compound  symmetry  system  method  remark  result  experimental value
TiS2 (titanium disulfide)  P42/mnm  -  GFN1-xTB (tight binding)  doubtful: it relaxed to a cell whose proportions differ from the given one's by over 8%  calculated E_gap 0.19 eV  TiS2 (CdI2 type, P-3m1): band gap = 0.3 eV (single crystal)
chalcopyrite zinc tin arsenide  -  pressure: 2 GPa  B3PW91  -  calculated E_gap 1.04 eV  ZnSnAs2 (I-42d) at ambient pressure: band gap = 0.7 eV (polycrystal, thermal gap from Arrhenius slope of high-temperature conductivity)
Rb2PdH6  Fm-3m  +0.8% uniaxial strain along [110]  PBEsol  -  minimum optical phonon frequency ω_min at the Γ point (imaginary modes negative) 73.74 cm^-1; mean clamped-ion dielectric constant 2.844; long-wavelength index of refraction (isotropic average) 1.687  -
La2NbO8Ta  Cm  -  r2SCAN  -  mean separation ⟨d⟩ between tantalum and its 6 closest neighbors 1.989 Å; mean separation ⟨d⟩ between niobium and its 6 closest neighbors 1.992 Å  -
rock-salt BaO  Fm-3m  +1% biaxial strain in the (110) plane  r2SCAN  -  V/N 21.5 Å3/atom  -
InPSr  P3m1  same cell size and shape as SrInAs  PBEsol  doubtful  low-frequency dielectric constant 18.7  -
Ga4Al2As5Sb  P3m1  -  PET-OMat-S (machine-learned potential)  -  minimum optical phonon frequency ω_min at the Γ point (imaginary modes negative) 33.51 cm^-1  -
Mg2SiO4 (magnesium orthosilicate)  Fd-3m  -3.6% biaxial strain in (001), no Poisson relaxation  r2SCAN  -  low-frequency dielectric constant 6.7  unstrained Mg2SiO4 (olivine, Pnma): static permittivity = 6
Zr4TiIn  P4/mmm  -  r2SCAN+SOC  -  E_f -0.10 eV atom⁻¹  -
Na2Ca2AsP  P-4m2  -  r2SCAN+D3(BJ)  -  mean clamped-ion dielectric constant 5.524; long-wavelength index of refraction (isotropic average) 2.350; birefringence Δn (ne − no) 0.002  -
Mg3BN3 (magnesium boron nitride)  P4/mmm  initial space group P4/mmm  r2SCAN  -  average electron effective mass 0.30 mₑ  -
Al2B  P-3m1  same cell size and shape as Al2C  BEEF-vdW  -  minimum optical phonon frequency ω_min at the Γ point (imaginary modes negative) 275.6 cm^-1  -